Calculated properties

| formula | symmetry | case | lab value | functional | remark | highest optical phonon frequency at Γ [cm⁻¹] |
|---|---|---|---|---|---|---|
| CuAu-ordered InGaSb2 | P-4m2 | +0.5% biaxial strain in the (001) plane | - | PBE+D3(BJ) | without LO-TO splitting | 198 |
| Au2NiAg | F-43m | - | - | DFT-PBEsol | without LO-TO splitting | 181 |
| EuCo3Ag2 | P6/mmm | - | - | PET-OMat-S (machine-learned potential) | without LO-TO splitting | 240 |
| rock-salt InSb | - | +1.5% biaxial strain in the (001) plane | unstrained InSb (F-43m): highest zone-centre phonon 184.8 cm⁻¹ | DFT-PBEsol | without LO-TO splitting | 121 |
| HfZrC2 | R-3m | +1% biaxial strain in the (0001) plane | - | DFT-PBE | without LO-TO splitting | 666 |
| CdZnO2 | P3m1 | +3% biaxial strain in the (0001) plane | - | PET-MAD-S 1.6 (machine-learned potential) | without LO-TO splitting | 517 |
| Ga4P3Sb | R3m | on the lattice of In4P3Sb | - | DFT-PBEsol | without LO-TO splitting | 275 |
| InAl2N3 | Cmc21 | - | - | DFT-PBE | without LO-TO splitting | 697 |
| ZrSSe | C2/m | +1.5% uniaxial strain along [010], other dimensions held | - | GFN1-xTB (tight binding) | doubtful: it relaxed to a cell whose proportions differ from the given one's by over 8%; without LO-TO splitting | 270 |
| CrB-type SrSi | - | - | - | DFT-PBE | without LO-TO splitting | 335 |
| Y2GaN3 | I4/mmm | - | - | DFT-PBE | without LO-TO splitting | 692 |
| ScAlN2 | R3m | +1.5% biaxial strain in the (10-10) plane | - | DFT-PBEsol | without LO-TO splitting | 665 |
| ScCl3 | R-3 | +4.5% biaxial strain in the (0001) plane | - | DFT (LDA) | without LO-TO splitting | 343 |
| ZrTi3O8 | Cmmm | +4.5% shear strain between [100] and [010] | - | SevenNet-l3i5 (machine-learned potential) | without LO-TO splitting | 754 |
| Ta3W2C5 | I4/mmm | - | - | PET-OMAD-S (machine-learned potential) | without LO-TO splitting | 705 |
| Si | C2/m | +3.6% uniaxial strain along [100], other dimensions held | unstrained Si (Fd-3m): highest zone-centre phonon 521 cm⁻¹ (at room temperature, by Raman spectroscopy) | PET-MAD-S 1.6 (machine-learned potential) | without LO-TO splitting | 517 |